MgO (P3m1), +1.2% shear strain between [1-100] and [11-20]
functional: HSE06
calculated E_gap: 5.22 eV
observed: unstrained MgO (Fm-3m): band gap = 7.8 eV

RbMgBi (P4/nmm, tetragonal)
functional: PBEsol0
calculated E_gap: 1.48 eV

Ag4Cd2Si2Se7S (Pm, monoclinic)
functional: sX-LDA
calculated E_gap: 1.28 eV

NaTl2InBr4 (P2/m)
functional: HSE06
calculated E_gap: 2.12 eV